Simulation summary

DFT (r2SCAN) gives KTi2As2O (I4/mcm) a heat of formation of -1.54 eV atom⁻¹.
r2SCAN0 gives Ba7Ca8CdO16 (Pmn21) a heat of formation of -2.79 eV atom⁻¹.
DFT (r2SCAN) gives ordered Sn0.7Ge0.3O2 (No. 65) a heat of formation of -1.82 eV atom⁻¹.
DFT (r2SCAN) gives WNi6Sn (No. 59) a heat of formation of -0.08 eV atom⁻¹.
DFT (r2SCAN) gives NdYGe2 (No. 31) a heat of formation of -0.96 eV atom⁻¹.
DFT (LDA) predicts that ZrNi4Ge2 (No. 136) has a heat of formation of -0.56 eV atom⁻¹.
DFT (r2SCAN) predicts that ScBe2 (No. 227) has a heat of formation of -0.10 eV atom⁻¹.
DFT (PBEsol) predicts that Ti4N5 (No. 63) has a heat of formation of -1.60 eV atom⁻¹.
DFT (r2SCAN) predicts that CaLaAlSi (No. 38) has a heat of formation of -0.57 eV atom⁻¹.
DFT (r2SCAN) predicts that B7C4N7 (Cc) has a heat of formation of -1.01 eV atom⁻¹.
DFT (r2SCAN) predicts that Zr2MoBCN (No. 63) has a heat of formation of -1.20 eV atom⁻¹.
DFT (r2SCAN) predicts that Ni3W7O20 (No. 65) has a heat of formation of -2.01 eV atom⁻¹.
DFT (r2SCAN) predicts that Li2Ba4(O2)5 (P21/c) has a heat of formation of -1.90 eV atom⁻¹.
DFT (r2SCAN) gives Cs2Zr7Ta2C6Bi4 (P-3) a heat of formation of -0.76 eV atom⁻¹.
hybrid DFT (HSE06) gives Bi2MgS4 (No. 227) a heat of formation of -0.66 eV atom⁻¹.
DFT (r2SCAN) gives Tl3TaO4 (P63) a heat of formation of -1.76 eV atom⁻¹.
r2SCAN+rVV10 predicts that Na3LiBa4Te4F4 (No. 111) has a heat of formation of -2.54 eV atom⁻¹.
DFT (r2SCAN) predicts that Mg5TeSe3S (No. 166) has a heat of formation of -1.38 eV atom⁻¹.
DFT (r2SCAN) predicts that RbIn3Ta3WO12 (R-3m) has a heat of formation of -2.39 eV atom⁻¹.
DFT (r2SCAN) gives Mn2FeN3 (No. 139) a heat of formation of -0.36 eV atom⁻¹.
DFT (r2SCAN) gives Ca2BeZn3P4 (No. 164) a heat of formation of -0.83 eV atom⁻¹.
DFT (r2SCAN) predicts that Zr13N14 (No. 12) has a heat of formation of -1.83 eV atom⁻¹.
DFT (r2SCAN) predicts that Sc3Mg2Mo6In4C6 (P-3c1) has a heat of formation of -0.29 eV atom⁻¹.
r2SCAN+rVV10 gives K5Pd7Sc5Te19 (No. 156) a heat of formation of -0.96 eV atom⁻¹.
r2SCAN+rVV10 predicts that TeO2 (Pbcn) has a heat of formation of -1.11 eV atom⁻¹. When TeO2 (P43212) is measured, the formation enthalpy is -322.7 kJ/mol (298.15 K).
DFT (r2SCAN) gives Na3LaAs2 (No. 164) a heat of formation of -0.92 eV atom⁻¹.
DFT (r2SCAN) predicts that InTi4N5 (R-3m) has a heat of formation of -1.55 eV atom⁻¹.
DFT (PBEsol) gives Sc2Zr3MoN6 (C2/m) a heat of formation of -1.77 eV atom⁻¹.
DFT (r2SCAN) gives ThMnNi4 (No. 65) a heat of formation of -0.37 eV atom⁻¹.
DFT (r2SCAN) gives Zr4Tc7Ge6 (No. 229) a heat of formation of -0.48 eV atom⁻¹.
DFT (r2SCAN) gives HfTi5Cr6C9 (Cm) a heat of formation of -0.54 eV atom⁻¹.
DFT (r2SCAN) predicts that Sr3ThHf2N6 (C2/m) has a heat of formation of -1.53 eV atom⁻¹.